[MACE-MPA-0 (machine-learned potential)] titanium tantalum niobium oxide (Ti₂TaNbO₈) in Immm, no. 71: S-wave velocity of the polycrystalline material = 3.608 km s⁻¹, θD^el = 533.4 K
[HSE06@PBE] indium aluminum arsenide (In₃AlAs₄) in Cm, no. 8, (010) surface plane, thickness t = 8.4 Å: VBM depth below vacuum = 5.4 eV
[DFT (PBEsol)] PbGeO₃ in C2/m, no. 12, neutral interstitial H, relative to the pure elements, supercell of 30 atoms: defect formation enthalpy ΔHf = -0.1 eV
[DFT (r2SCAN)] Mg₄AsBr₃Cl₂ in P31m, no. 157, Br-site S, 1 of 9 replaced: a-axis lattice constant = 7.464 Å, c lattice constant = 5.517 Å, mean dopant-site bond length (CN = 3) = 2.394 Å, per-atom volume change ΔV/V0 = 0.499 %
[revPBE] Si₆CGe₅ in Pmm2, no. 25, Si-site Sb (site 2 of 4), 1 of 12 replaced (remark: doubtful): total spin magnetic moment of the cell = 0.421 μ_B, largest single-site spin moment (m_max) = 0.078 μ_B
[DFT (PBE)] barium strontium titanium oxide (BaSrTi₂O₆) in P4/mmm, no. 123, neutral interstitial H, relative to the pure elements, supercell of 30 atoms: defect formation enthalpy ΔHf = 2.6 eV
[WC] β-GaAlO₃ in C2/m, no. 12, (100) surface plane, thickness t = 5.9 Å: theoretical lowest direct bandgap = 2.872 eV [expt.: GaAlO3 (alloy, R-3c): band gap = 6.45 eV (film, XPS energy-loss onset)]
[PBE+D3(BJ)] Hf2ZrSe4Te2 in C2/m, sheet, 1 layer: cleavage energy = 0.4 J m⁻²
[DFT (PBE)] Zr₂In₃Al₃ intermetallic in P4̄m2, no. 115, neutral In antisite on the Al site (next to 4 Al, 4 In and 4 Zr), 32-atom simulation cell: near-Fermi-level density of states (DOS, window half-width ≈ 0.4 eV) = 0.485 states/eV per atom
[PBE+D3(BJ)] t-BaSnF₄, freestanding sheet, 2-layer stack: mean distance to the closest neighbouring atom = 2.343 Å, separation of the outermost nuclei along the surface normal = 19.06 Å, average layer-to-layer distance = 10.84 Å
[HSE06@PBE] NbOI2 in C2: theoretical E_gap = 1.6 eV [expt.: NbOI2 (C2): optical gap = 1.74 eV (nanostructure, 100 nm, optical absorption)]
[DFT (r2SCAN)] ferruccite (NaBF4) in Cmcm, (001) surface, 13.7 Å film: mean distance to the closest neighbouring atom = 1.548 Å, film thickness measured between the outermost atomic centers = 12.39 Å, shortest interatomic distance = 1.389 Å
[PET-OMAD-S (machine-learned potential)] Ge3Sn2SiN8 in R-3m: formation enthalpy = -0.2 eV/atom
[hybrid DFT (HSE06)] Sr2NF in R-3m, (11-20) surface, 7.6 Å film: VBM depth below vacuum = 2.8 eV
[rev-vdW-DF2] ZrNCl in R-3m, sheet, 2 layers: orientationally averaged effective hole mass (harmonic average) = 1.533 mₑ
[DFT (PBE)] titanium nickel platinum silicide (Ti₄NiPt₃Si₄) in P4̄3m, no. 215: electron band mass = 1.38 mₑ